{"compound": "Ga5Al3N8", "space_group": "Cm", "system": "+0.75% uniaxial strain along [001]", "method": "GLLB-SC", "me* [mₑ]": 0.24}
{"compound": "NaFeO2", "space_group": "R-3m", "method": "HSE03", "remark": "doubtful: the run may have ended in a false, metastable or unconverged electronic or spin state", "largest single-site spin moment (m_max) [μB]": 0.910, "experiment": "NaFeO2 (β, Pna21): ordered moment = 4.2 μB (for Fe, 290 K)"}
{"compound": "B2 InY", "method": "GGA-PBEsol", "volume per atom [Å³/atom]": 25.4, "experiment": "volume = 27.65 Å³/atom (diffraction)"}
{"compound": "Li9P2N", "space_group": "R-3m, #166", "system": "under biaxial strain of +1.5% in the (10-10) plane", "method": "MACE-MPA-0+D3(BJ) (machine-learned potential)", "ΔE vs. the undeformed cell [meV/atom]": 2.146, "average of the two in-plane principal stresses (tension taken as positive) [GPa]": 1.399}